DFT results

HSE06 predicts that MoRu2Ni2 [I4mm] (+4.5% shear strain between [001] and [110]) has a density of states within about 0.2 eV of the Fermi energy of 0.804 states/eV per atom, a strain energy E_s of 14.51 meV per atom and a τ_shear of 8.170 GPa.

HSE06 gives BaLaNO [R3m] a lowest optical phonon frequency at Γ (imaginary shown as negative) of 57.31 cm⁻¹.

PET-OMAD-S (machine-learned potential) gives AuAg2Zn [I4/mmm] a polycrystalline shear modulus in the Voigt-Reuss-Hill approximation of 22.69 GPa, a polycrystalline Young's modulus (Hill) of 64.09 GPa, a c11 of 135.1 GPa, a c12 of 126.6 GPa, a c13 of 104.2 GPa and a c33 of 153.7 GPa.

PBEsol+U gives MgZnO2 [I41/amd] (at 5 GPa) a calculated minimum vertical band gap of 4.124 eV. Experiment gives MgZnO2 (alloy, P63mc) a band gap of 4.5 eV (film).